First-principles data

2H-ZnSe, biaxially strained by +3% in the (0001) plane, cell otherwise fixed; DFT (PBEsol); lowest optical phonon at the zone centre (negative if imaginary): 50.36 cm⁻¹
cubic SrF2 (Fm-3m); DFT (PBEsol); lowest optical phonon at the zone centre (negative if imaginary): 213.6 cm⁻¹; mean electronic relative permittivity: 2.280; long-wavelength refractive index (mean over directions): 1.510; birefringence (extraordinary less ordinary index): 0.000; vs experimental value: electronic permittivity 2.08 (square of refractive index, labelled sodium D line), refractive index 1.438 (at 589 nm, 298 K)
Te2V2O9 (Fdd2), -1% biaxial strain in the (001) plane; DFT (PBE); volume: 13.9 Å³/atom; vs experimental value: unstrained Te2V2O9 (Fdd2): volume 13.21 Å³/atom (diffraction)
ZrTa2Mo3C6 (P2/m); PET-MAD-S 1.6 (machine-learned potential); lowest optical phonon at the zone centre (negative if imaginary): -66.09 cm⁻¹
beta-Fe2PO5, under an applied pressure of 10 GPa; DFT-LDA; density of states within about 0.4 eV of the Fermi level: 0.562 states/eV per atom; largest spin moment on one atom: 3.420 μB; vs experimental value: Fe2PO5 (Pnma) at ambient pressure: ordered moment 4.22 μB (for Fe, the larger of two iron sites, at 12.1 K)
L12 Pd3Au (Pm-3m), -2% biaxial strain in the (110) plane; PET-OMAD-S (machine-learned potential); lowest optical phonon at the zone centre (negative if imaginary): 127.6 cm⁻¹
HfZr2O6 (I4/mmm), under an applied pressure of 12 GPa; DFT (PBEsol); lattice constant a: 3.522 Å; lattice constant c: 14.94 Å; density: 8.187 g/cm³; mean distance to the nearest neighbour: 2.154 Å; shortest distance from Zr to its first shell of neighbours: 2.160 Å; longest distance from Zr to its first shell of neighbours: 2.161 Å
NaInTe2 (I4/mcm); DFT (PBEsol); volume: 30.1 Å³/atom; vs experimental value: volume 31.53 Å³/atom (diffraction)
CaHfRu4Ge4 (C2/m); DFT (PBEsol); density of states within about 0.2 eV of the Fermi level: 0.534 states/eV per atom
Mg2AsCl (P3m1), ε_biax = -2.4% in the (0001) plane; DFT (PBE); energy relative to the unstrained cell: 9.622 meV/atom; mean in-plane stress, positive in tension: -2.614 GPa
WS2, nanosheet, uniaxial ΔL/L0 = +0.5% along the in-plane direction orthogonal to a shortest lattice vector; r2SCAN meta-GGA; electron affinity: 4.06 eV
KBiHf2O6 (Pmm2); HSE06@PBE; calculated smallest direct gap: 4.959 eV
WMoO4 (P-6m2); PBE+D3(BJ); volume: 11.5 Å³/atom
MnAuSb (F-43m); DFT (PBE) (remark: not the ground state); volume: 22.4 Å³/atom; vs experimental value: volume 21.58 Å³/atom (diffraction)
MoTiC2 (P3m1); DFT (PBEsol); density: 6.042 g/cm³; mean distance to the nearest neighbour: 2.040 Å; lattice constant a: 3.530 Å; lattice constant c: 8.548 Å; mean distance from the Ti site to its 4 nearest neighbours: 2.060 Å
SnSi7 (P21/m), under uniaxial strain of +1.6% in the [001] direction; GFN1-xTB (tight binding); volume: 23.0 Å³/atom
Cu3SbTe4 (R3m), at 1.5 GPa; DFT (PBE); volume: 27.9 Å³/atom
AlPS4, sheet; DFT (PBEsol); mean distance to the nearest neighbour: 2.109 Å; height between the outermost atoms: 3.660 Å; lattice constant a: 7.252 Å; lattice constant b: 10.86 Å; mean distance from the Al site to its 6 nearest neighbours: 2.429 Å
Cs2AgYCl6 (Fm-3m); DFT (PBEsol); calculated band gap: 3.54 eV
YBiSc2In2N6 (C2), under an applied pressure of 2 GPa; HSE03; calculated band gap: 1.98 eV
LaMn3F15 (R3m); PBE+U; volume: 14.2 Å³/atom
Cs2AgScF6 (Fm-3m); DFT (PBEsol); lowest optical phonon at the zone centre (negative if imaginary): 66.33 cm⁻¹
ScPb2BiO6 (Fm-3m); DFT (PBE); volume: 14.6 Å³/atom
BaFe2PAs (I4mm), under uniaxial strain of +1.2% in the [110] direction; r2SCAN meta-GGA; density of states within about 0.2 eV of the Fermi level: 0.548 states/eV per atom; energy relative to the unstrained cell: 1.265 meV/atom; uniaxial stress, positive in tension: 1.925 GPa